Calculated properties

Q: What does rVV10 give for monoclinic VTeSe4 (C2/m)?
A: The volume per atom is 25.4 Å^3/atom.

Q: What does PBEsol+D3 give for orthorhombic MgZn2HgSTe3 (Amm2)?
A: The volume per atom is 28.1 Å^3/atom.

Task: estimate the MACE-MPA-0 (machine-learned potential) result for cubic MnRuNiGa (F-43m).
Answer: volume per atom 13.2 Å^3/atom

Q: What does DFT-PBEsol give for rhombohedral PbPtF6 (R-3m)?
A: The volume per atom is 13.5 Å^3/atom.

Q: What does r²SCAN+D3(BJ) give for cubic CdO (cadmium oxide) (Fm-3m)?
A: The volume per atom is 13.0 Å^3/atom.
Experiment gives it a volume of 12.94 Å³/atom (diffraction).

Q: What does PET-OMAD-S (machine-learned potential) give for tetragonal ZrAgGe2 (P4/nmm)?
A: The volume per atom is 17.5 Å^3/atom.

Task: estimate the PET-OMAD-S (machine-learned potential) result for orthorhombic Cd3Zn2S2Te3 (Imm2).
Answer: volume per atom 27.6 Å^3/atom

Q: What does AM05 give for TiHf6Zr2 (Amm2)?
A: The volume per atom is 21.1 Å^3/atom.

Q: What does DFT-r2SCAN give for orthorhombic Co5Cu2 (Immm)?
A: The volume per atom is 11.0 Å^3/atom.

Task: estimate the DFT-PBEsol result for tetragonal Sn2SiGeO8 (I-4m2).
Answer: volume per atom 11.1 Å^3/atom

Task: estimate the PET-MAD-S 1.6 (machine-learned potential) result for Cu2In2Sb (C2/m).
Answer: volume per atom 20.7 Å^3/atom

Q: What does DFT-r2SCAN give for monoclinic BeZn2CdSeTe3 (Cm)?
A: The volume per atom is 27.1 Å^3/atom.

Task: estimate the PBE0+SOC result for monoclinic Cu2AgAuGa4O8 (C2/m).
Answer: volume per atom 11.5 Å^3/atom

Q: What does DFT-PBEsol give for hexagonal Sc3MnAl3Si2 (P-62m) (remark: not the ground state)?
A: The volume per atom is 16.5 Å^3/atom.

Q: What does DFT-r2SCAN give for rhombohedral MgZn3Pt6Si2 (R3m)?
A: The volume per atom is 15.6 Å^3/atom.

Task: estimate the DFT-r2SCAN result for tetragonal Ti2FePdSb2 (I-42d).
Answer: volume per atom 18.2 Å^3/atom